NaHgN3O6 (space group R3) | AM05 (remark: doubtful) | hole mass (harmonic mean over directions) 2.032 m_e
trigonal Zr2TiVS8 (space group P-3m1) | r2SCAN+D3(BJ)+SOC | largest spin moment on one atom 1.309 μB | largest orbital moment on one atom, in size 0.016 μB
orthorhombic SrPdSi2 (space group Cmcm) | DFT (r2SCAN) | density of states within about 0.2 eV of the Fermi level 0.408 states/eV per atom
rhombohedral In5P2BiSb2 (space group R3m) | DFT-PBEsol | volume 31.3 Å³ per atom
rhombohedral Zr2Ti2W3N7 (space group R3m), same cell size and shape as Zr2Ti2Cr3N7 | hybrid DFT (HSE06) | theoretical band gap 0.00 eV
tetragonal SrVO2H (space group P4/mmm) | GAM | net moment 0.00 μB per atom
rhombohedral ZnGa2SnO6 (space group R3), ε_[11-20] = +1%, uniaxial | DSH | theoretical band gap 4.73 eV
monoclinic Ir3Rh3Pt2Al8 (space group C2/m) | PET-MAD-S 1.6 (machine-learned potential) (remark: doubtful: it relaxed to a cell whose proportions differ from the given one's by over 8%) | lowest optical phonon at the zone centre (negative if imaginary) 78.57 cm⁻¹
cubic Cs2LiRuC6N6 (space group Fm-3m) | MS1 | net moment 0.06 μB per atom
orthorhombic ZrCo5 (space group Cmmm) | DFT (r2SCAN) (remark: doubtful) | elastic Debye temperature 415.5 K
cubic Ag2HfWO6 (space group Fm-3m) | hybrid DFT (HSE06) (remark: doubtful: two programs disagree under PBEsol) | mean distance to the nearest neighbour 2.107 Å | mean distance from the W site to its 6 nearest neighbours 1.912 Å
orthorhombic IrGa2O6 (space group Pnnm), ε = +2% along [100], all other strain components zero | DFT-PBEsol | theoretical band gap 0.00 eV
NbMo3S4Se4 (space group P-6m2) | LAK | density of states within about 0.4 eV of the Fermi level 0.199 states/eV per atom
monoclinic FeCo2Ni (space group P2/m) | DFT-PBEsol | volume 10.6 Å³ per atom
orthorhombic GaTaO4 (space group Imm2) | DFT (r2SCAN) | theoretical band gap 2.82 eV [experiment: GaTaO4 (P2/c): band gap 4.61 eV (powder, diffuse reflectance)]
tetragonal KCdPS4 (space group I-4) | DFT-PBEsol | mean electron mass 0.59 electron masses